At the r²SCAN level, RbKAuSb [P21/m] shows an E_form of -0.61 eV per atom.
At the r²SCAN level, YPt6B2 [#191] (lattice fixed to that of CaPt6B2) shows a ρ_ab (phonon-limited, 300 K) of 9.204 micro-ohm cm, an e-ph resistivity at 300 K (I ∥ c) of 6.926 micro-ohm cm, a total EPC strength λ of 0.231 and a 300 K electron mean free path of 17.28 nm.
According to HSEsol, Ta5Pt [#65] has a density of states within about 0.2 eV of the Fermi energy of 0.487 states/eV per atom.
At the vdW-DF-cx level, dhcp palladium shows a density of states within about 0.2 eV of the Fermi energy of 2.159 states/eV per atom and an average Fermi velocity of 2.374 10⁵ m/s.
According to GGA-PBEsol, GaSc3InN5 [#44] has a theoretical minimum vertical band gap of 1.123 eV.
According to GGA-PBEsol, Na2Pd3Se4 [#69] has an E_form of -0.57 eV per atom.
At the GGA-PBEsol level, Ta2NbMo3 [#123] shows a wavenumber of the lowest-lying optical phonon at the Brillouin zone centre (negative if imaginary) of 73.09 cm-1, a ρ_ab (phonon-limited, 300 K) of 4.234 micro-ohm cm, an e-ph resistivity at 300 K (I ∥ c) of 5.122 micro-ohm cm, a total EPC strength λ of 0.261 and a 300 K electron mean free path of 16.04 nm.
According to MACE-MPA-0 (machine-learned potential), CaOsRuO6 [#149] has a wavenumber of the lowest-lying optical phonon at the Brillouin zone centre (negative if imaginary) of 106.2 cm-1.
At the MACE-MPA-0 (machine-learned potential) level, Ca2RuZnO6 [#87] shows an E_form of -1.97 eV per atom.
According to DD-r2SCANH, LiAcPH [#129] has a theoretical minimum vertical band gap of 1.543 eV.
According to r2SCAN+rVV10, Hf2ZrN [#65] (uniaxially strained by +1.2% along [010]) has a volume of 17.6 Å³ per atom.
According to GGA-PBEsol, Ba2Se3 [#109] has a theoretical electronic band gap of 0.58 eV.
At the r2SCAN+SOC level, PdPt2Bi2 [R-3m] (+2% biaxial strain in the (0001) plane) shows a density of states within about 0.2 eV of the Fermi energy of 0.472 states/eV per atom, a total energy per atom referenced to zero strain of 8.127 meV/atom and a mean biaxial stress (tension positive) of 2.967 GPa.
According to AM05, In8P7As [#216] has a hole effective mass (harmonic mean over directions) of 0.092 mₑ.
According to SevenNet-0 (machine-learned potential), CuScAl4O8 [R3m] has an arithmetic mean of the Voigt and Reuss shear moduli of 80.16 GPa, a VRH Young's modulus of 211.1 GPa, a C11 of 303.3 GPa, a C12 of 129.4 GPa, a C13 of 129.0 GPa and a C33 of 348.7 GPa.
According to G0W0+BSE, K2HfCl2I4 [#12] ([001] axis strained by +2.4%, remaining dimensions unchanged) has a binding energy of the lowest Q = 0 exciton of 1.064 eV, an E_X (lowest bright state) of 3.517 eV and an index of refraction at 589 nm (excitons included) of 1.953.
At the HSE level, Ba4AgZn [#123] shows a K_0 of 15 GPa.
According to SG4, MgZnTe2 [#122] (biaxially strained by +0.5% in the (110) plane) has a volume of 30.7 Å³ per atom.
At the GGA-PBEsol level, HfW2NbSi4 [Pm] shows a Debye temperature from elastic constants of 436.1 K.
At the GGA-PBEsol level, Mg6SO3Se2 [#1] (biaxially strained by +1% in the (100) plane) (remark: without LO-TO splitting) shows a highest Γ-point phonon frequency of 538 cm-1.
At the r²SCAN level, B19 TiAu [Pmma] shows a density of states within about 0.2 eV of the Fermi energy of 0.739 states/eV per atom, an average Fermi velocity of 3.648 10⁵ m/s, a spin polarization ratio near the Fermi energy of 11.88 % and a maximum spin magnetic moment on a single atom of 0.991 μ_B. Experiment gives TiAu (Pmma) an ordered moment of 0.15 μB (for Ti, at 2 K, by neutron diffraction, on a polycrystal).
At the HSE level, Ca2CuN2 [#139] shows a density of states within about 0.2 eV of the Fermi energy of 0.531 states/eV per atom.
According to GW (G₀W₀@r2SCAN), Mg2GeSiN4 [I-4] has a theoretical minimum vertical band gap of 5.181 eV.
At the GGA-PBEsol level, Cd2Ge2As3P [#5] shows an E_form of -0.06 eV per atom.
At the HSE level, WPtAu [#129] (remark: without LO-TO splitting) shows a highest Γ-point phonon frequency of 226 cm-1.
According to PET-MAD-S 1.6 (machine-learned potential), LaIrAs [#109] has a volume of 22.1 Å³ per atom.
According to HSE, CsRbSb2STe3 [#1] (remark: doubtful: it includes the strain energy of another functional's geometry) has a ΔH_mix relative to Rb2Sb2STe3 (P1) and Cs2Sb2STe3 (P1) of -4.907 meV/atom.
At the GGA-PBEsol level, BaIrPdO6 [#149] (biaxially strained by -2.4% in the (0001) plane) shows a total magnetic moment per atom of 0.32 μ_B/atom.
At the rVV10 level, La3Tl3Se2STe3 [#8] (remark: doubtful: it includes the strain energy of another functional's geometry) shows an E_form of -1.32 eV per atom.
According to PET-MAD-S 1.6 (machine-learned potential), GaGe5 [#164] (remark: doubtful: it relaxed to a cell whose proportions differ from the given one's by over 8%) has a volume of 18.9 Å³ per atom.
According to HSE, Sr3PbO4 [#38] has a lattice parameter along the a axis of 5.132 Å, a lattice parameter b of 7.408 Å, a lattice constant c of 7.315 Å, a ρ of 6.377 g cm⁻³ and a ⟨d_NN⟩ of 2.447 Å.
According to PET-OMAD-S (machine-learned potential), GeHfO3 [#11] has an arithmetic mean of the Voigt and Reuss shear moduli of 52.44 GPa, a VRH Young's modulus of 132.7 GPa, a Poisson's ratio (Voigt–Reuss–Hill average) of 0.265, an isotropic aggregate V_P of 4.671 km/s, a transverse wave speed c_T in a polycrystalline solid of 2.641 km/s and a Debye temperature from elastic constants of 369.9 K.